Benchmark for NdAl2Ge2 (P-3m1)

Lattice constant c: calculated: PBEsol 6.874 Å | measured: 6.832 Å (diffraction)
Volume: calculated: r2SCAN 21.74 Å³/atom; PBEsol 21.25 Å³/atom; SevenNet-l3i5 (machine-learned potential) 22.1 Å³/atom; vdW-DF-cx 21.43 Å³/atom | measured: 21.57 Å³/atom (diffraction)
Lattice constant a: calculated: PBEsol 4.224 Å | measured: 4.269 Å (powder, X-ray diffraction)